How well do first-principles methods describe Ba6SbB3S12 (P21/c)?

Volume: calculated: r2SCAN meta-GGA 26.04 Å³/atom; optB86b-vdW 25.11 Å³/atom; optB88-vdW 25.58 Å³/atom; BEEF-vdW 26.81 Å³/atom; PBE+D3 24.94 Å³/atom; PBE0 26.03 Å³/atom; rVV10 25.92 Å³/atom; DFT-LDA 23.7 Å³/atom; MS2 25.81 Å³/atom; vdW-DF3-opt2 24.98 Å³/atom; AM05 25.23 Å³/atom; GGA-PBE 26.38 Å³/atom; HSE06 hybrid DFT 26.09 Å³/atom; GGA-PBEsol 24.59 Å³/atom | measured: 25.59 Å³/atom (293 K, diffraction)